| formula | symmetry | method | result | expt. |
|---|---|---|---|---|
| trigonal PuMn<sub>2</sub>RbBr<sub>8</sub> | P-3 | r2SCAN+U+rVV10 shifted to the HSE06 gap | zero-frequency electronic refractive index 1.76; electronic dielectric constant 3.09; refractive index at a wavelength of 589 nm 1.79; birefringence Δn at long wavelengths 0.034; birefringence value (Δn) at λ = 589 nm 0.038; Abbe coefficient 37 | - |
| monoclinic NpPb<sub>2</sub>NaTe<sub>4</sub> | P2/m | r2SCAN+rVV10 shifted to the HSE06 gap | zero-frequency electronic refractive index 3.31; electronic dielectric constant 11.0; refractive index at a wavelength of 589 nm 4.36; birefringence Δn at long wavelengths 0.183; birefringence value (Δn) at λ = 589 nm 0.494; energy at which direct absorption first reaches 1 per micrometre 1.86 eV | - |
| rhombohedral NaHCl<sub>2</sub> | R-3m | r2SCAN shifted to the HSE06 gap | zero-frequency electronic refractive index 1.57; electronic dielectric constant 2.46; refractive index at a wavelength of 589 nm 1.59; birefringence Δn at long wavelengths 0.238; birefringence value (Δn) at λ = 589 nm 0.254; Abbe coefficient 44 | - |
| BaPdF6 | R-3 | r2SCAN shifted to the HSE06 gap | zero-frequency electronic refractive index 1.66; electronic dielectric constant 2.76; refractive index at a wavelength of 589 nm 1.69; birefringence Δn at long wavelengths 0.013; birefringence value (Δn) at λ = 589 nm 0.014; Abbe coefficient 33 | - |
| cubic RaCl<sub>2</sub> | Fm-3m | r2SCAN+rVV10 shifted to the HSE06 gap | zero-frequency electronic refractive index 1.69; electronic dielectric constant 2.86; refractive index at a wavelength of 589 nm 1.71; Abbe coefficient 49; energy at which direct absorption first reaches 1 per micrometre 6.59 eV; calculated absorption onset energy minus bandgap 0.07 eV | - |
| monoclinic Mo<sub>2</sub>Y<sub>5</sub>LiO<sub>12</sub> | Cm | r2SCAN+U shifted to the HSE06 gap | zero-frequency electronic refractive index 2.14; electronic dielectric constant 4.56; refractive index at a wavelength of 589 nm 2.22; birefringence Δn at long wavelengths 0.125; birefringence value (Δn) at λ = 589 nm 0.183; energy at which direct absorption first reaches 1 per micrometre 1.94 eV | - |
| orthorhombic Mn<sub>4</sub>La<sub>2</sub>Ba<sub>2</sub>O<sub>11</sub> | Cmmm | r2SCAN+U shifted to the HSE06 gap | zero-frequency electronic refractive index 2.35; electronic dielectric constant 5.50; refractive index at a wavelength of 589 nm 2.60; birefringence Δn at long wavelengths 0.092; birefringence value (Δn) at λ = 589 nm 0.211; energy at which direct absorption first reaches 1 per micrometre 2.44 eV | - |
| monoclinic Ga<sub>3</sub>Cu<sub>3</sub>Te<sub>4</sub>Se<sub>2</sub> | C2 | r2SCAN+rVV10 shifted to the HSE06 gap | zero-frequency electronic refractive index 3.10; electronic dielectric constant 9.62; refractive index at a wavelength of 589 nm 3.72; birefringence Δn at long wavelengths 0.037; birefringence value (Δn) at λ = 589 nm 0.090; energy at which direct absorption first reaches 1 per micrometre 1.37 eV | - |
| monoclinic ReCs<sub>2</sub>F<sub>7</sub> | C2/c | r2SCAN shifted to the HSE06 gap | zero-frequency electronic refractive index 1.56; electronic dielectric constant 2.44; refractive index at a wavelength of 589 nm 1.58; birefringence Δn at long wavelengths 0.032; birefringence value (Δn) at λ = 589 nm 0.034; Abbe coefficient 65 | - |
| monoclinic MnZnAs<sub>2</sub>O<sub>7</sub> | P2<sub>1</sub>/c | r2SCAN+U shifted to the HSE06 gap | zero-frequency electronic refractive index 1.82; electronic dielectric constant 3.31; refractive index at a wavelength of 589 nm 1.85; birefringence Δn at long wavelengths 0.026; birefringence value (Δn) at λ = 589 nm 0.026; Abbe coefficient 38 | - |
| K3Na2I5 | Immm | r2SCAN+rVV10 shifted to the HSE06 gap | zero-frequency electronic refractive index 1.77; electronic dielectric constant 3.13; refractive index at a wavelength of 589 nm 1.81; birefringence Δn at long wavelengths 0.003; birefringence value (Δn) at λ = 589 nm 0.003; Abbe coefficient 26 | - |
| rhombohedral Cu<sub>3</sub>PO<sub>4</sub>F<sub>3</sub> | R3 | r2SCAN shifted to the HSE06 gap | zero-frequency electronic refractive index 1.65; electronic dielectric constant 2.71; refractive index at a wavelength of 589 nm 1.69; birefringence Δn at long wavelengths 0.045; birefringence value (Δn) at λ = 589 nm 0.053; Abbe coefficient 19 | - |
| monoclinic C<sub>6</sub>H<sub>10</sub>Cl<sub>2</sub>N<sub>2</sub> | C2/c | r2SCAN+rVV10 shifted to the HSE06 gap | zero-frequency electronic refractive index 1.73; electronic dielectric constant 3.01; refractive index at a wavelength of 589 nm 1.77; birefringence Δn at long wavelengths 0.210; birefringence value (Δn) at λ = 589 nm 0.232; Abbe coefficient 31 | - |
| Rb3LiPa2S6 | C2/m | r2SCAN+rVV10 shifted to the HSE06 gap | zero-frequency electronic refractive index 2.09; electronic dielectric constant 4.36; refractive index at a wavelength of 589 nm 2.21; birefringence Δn at long wavelengths 0.088; birefringence value (Δn) at λ = 589 nm 0.110; energy at which direct absorption first reaches 1 per micrometre 2.21 eV | - |
| orthorhombic RhCoCsF<sub>6</sub> | Imma | r2SCAN+U shifted to the HSE06 gap | zero-frequency electronic refractive index 1.67; electronic dielectric constant 2.80; refractive index at a wavelength of 589 nm 1.72; birefringence Δn at long wavelengths 0.046; birefringence value (Δn) at λ = 589 nm 0.084; energy at which direct absorption first reaches 1 per micrometre 3.03 eV | - |
| tetragonal MnLi<sub>2</sub>SiS<sub>4</sub> | I-4 | r2SCAN shifted to the HSE06 gap | zero-frequency electronic refractive index 2.07; electronic dielectric constant 4.27; refractive index at a wavelength of 589 nm 2.13; birefringence Δn at long wavelengths 0.027; birefringence value (Δn) at λ = 589 nm 0.035; Abbe coefficient 24 | - |
| Tl2PdF5 | P4/mmm | r2SCAN shifted to the HSE06 gap | zero-frequency electronic refractive index 1.98; electronic dielectric constant 3.93; refractive index at a wavelength of 589 nm 2.19; birefringence Δn at long wavelengths 0.602; birefringence value (Δn) at λ = 589 nm 1.041; energy at which direct absorption first reaches 1 per micrometre 3.01 eV | - |
| triclinic C<sub>6</sub>H<sub>9</sub>N<sub>7</sub>O<sub>3</sub> | P-1 | r2SCAN+rVV10 shifted to the HSE06 gap | zero-frequency electronic refractive index 1.77; electronic dielectric constant 3.12; refractive index at a wavelength of 589 nm 1.82; birefringence Δn at long wavelengths 0.517; birefringence value (Δn) at λ = 589 nm 0.596; Abbe coefficient 16 | - |
| monoclinic C<sub>6</sub>H<sub>10</sub>N<sub>8</sub>O<sub>12</sub>Sr | C2/c | r2SCAN+rVV10 shifted to the HSE06 gap | zero-frequency electronic refractive index 1.86; electronic dielectric constant 3.47; refractive index at a wavelength of 589 nm 2.00; birefringence Δn at long wavelengths 0.537; birefringence value (Δn) at λ = 589 nm 0.735; Abbe coefficient 6.6 | - |
| Sr2CaSnSe4 | P2/m | r2SCAN+rVV10 shifted to the HSE06 gap | zero-frequency electronic refractive index 2.57; electronic dielectric constant 6.60; refractive index at a wavelength of 589 nm 2.82; birefringence Δn at long wavelengths 0.040; birefringence value (Δn) at λ = 589 nm 0.062; energy at which direct absorption first reaches 1 per micrometre 2.51 eV | - |
| trigonal ZnS | P3m1 | r2SCAN shifted to the HSE06 gap | zero-frequency electronic refractive index 2.28; electronic dielectric constant 5.21; refractive index at a wavelength of 589 nm 2.37; birefringence Δn at long wavelengths 0.004; birefringence value (Δn) at λ = 589 nm 0.004; Abbe coefficient 20 | ZnS (F-43m): refractive index = 2.364 (at 600 nm, minimum deviation in a prism); ZnS (phase not stated): electronic permittivity = 5.07 (square of refractive index, labelled sodium D line); ZnS (wurtzite, P63mc): size of the birefringence = 0.02 |
| monoclinic Lu<sub>5</sub>As<sub>2</sub>O<sub>10</sub>Cl | C2/m | r2SCAN shifted to the HSE06 gap | zero-frequency electronic refractive index 2.04; electronic dielectric constant 4.17; refractive index at a wavelength of 589 nm 2.09; birefringence Δn at long wavelengths 0.081; birefringence value (Δn) at λ = 589 nm 0.088; Abbe coefficient 32 | - |
| monoclinic TcO<sub>3</sub>F | P2<sub>1</sub>/c | r2SCAN+rVV10 shifted to the HSE06 gap | zero-frequency electronic refractive index 2.22; electronic dielectric constant 4.91; refractive index at a wavelength of 589 nm 2.32; birefringence Δn at long wavelengths 0.338; birefringence value (Δn) at λ = 589 nm 0.403; Abbe coefficient 16 | - |
| ScWO4 | Cmmm | r2SCAN+U shifted to the HSE06 gap | zero-frequency electronic refractive index 2.31; electronic dielectric constant 5.33; refractive index at a wavelength of 589 nm 2.44; birefringence Δn at long wavelengths 0.268; birefringence value (Δn) at λ = 589 nm 0.338; energy at which direct absorption first reaches 1 per micrometre 3.30 eV | - |
| Ba2ZnH6 | Fm-3m | r2SCAN shifted to the HSE06 gap | zero-frequency electronic refractive index 2.18; electronic dielectric constant 4.76; refractive index at a wavelength of 589 nm 2.31; Abbe coefficient 11; energy at which direct absorption first reaches 1 per micrometre 2.88 eV; calculated absorption onset energy minus bandgap 0.11 eV | - |
| triclinic HfNaCl<sub>14</sub> | P1 | r2SCAN+rVV10 shifted to the HSE06 gap | zero-frequency electronic refractive index 2.03; electronic dielectric constant 4.12; birefringence Δn at long wavelengths 0.790; birefringence value (Δn) at λ = 589 nm 0.133; energy at which direct absorption first reaches 1 per micrometre 1.33 eV; calculated absorption onset energy minus bandgap 0.05 eV | - |
| C21H12ClN3O | P-1 | r2SCAN+rVV10 shifted to the HSE06 gap | zero-frequency electronic refractive index 1.87; electronic dielectric constant 3.51; refractive index at a wavelength of 589 nm 1.97; birefringence Δn at long wavelengths 0.399; birefringence value (Δn) at λ = 589 nm 0.501; Abbe coefficient 9.7 | - |
| AcAmZr2O7 | Imma | r2SCAN shifted to the HSE06 gap | zero-frequency electronic refractive index 1.99; electronic dielectric constant 3.94; refractive index at a wavelength of 589 nm 2.02; birefringence Δn at long wavelengths 0.052; birefringence value (Δn) at λ = 589 nm 0.069; Abbe coefficient 35 | - |
| trigonal CrCuS<sub>2</sub> | P3m1 | r2SCAN shifted to the HSE06 gap | zero-frequency electronic refractive index 3.31; electronic dielectric constant 11.0; refractive index at a wavelength of 589 nm 4.81; birefringence Δn at long wavelengths 0.017; birefringence value (Δn) at λ = 589 nm 0.506; energy at which direct absorption first reaches 1 per micrometre 1.91 eV | - |
| orthorhombic La<sub>2</sub>SrGeN<sub>4</sub> | Cmcm | r2SCAN shifted to the HSE06 gap | zero-frequency electronic refractive index 2.54; electronic dielectric constant 6.44; refractive index at a wavelength of 589 nm 2.81; birefringence Δn at long wavelengths 0.107; birefringence value (Δn) at λ = 589 nm 0.171; energy at which direct absorption first reaches 1 per micrometre 2.18 eV | - |
| trigonal PdAcBr | P-3m1 | r2SCAN+rVV10 shifted to the HSE06 gap | zero-frequency electronic refractive index 4.02; electronic dielectric constant 16.1; refractive index at a wavelength of 589 nm 2.48; birefringence Δn at long wavelengths 1.577; birefringence value (Δn) at λ = 589 nm 0.070; energy at which direct absorption first reaches 1 per micrometre 0.81 eV | - |
| orthorhombic Bi<sub>2</sub>S<sub>2</sub>ICl | Pmm2 | r2SCAN+rVV10 shifted to the HSE06 gap | zero-frequency electronic refractive index 2.99; electronic dielectric constant 8.93; refractive index at a wavelength of 589 nm 3.91; birefringence Δn at long wavelengths 0.632; birefringence value (Δn) at λ = 589 nm 2.076; energy at which direct absorption first reaches 1 per micrometre 2.11 eV | - |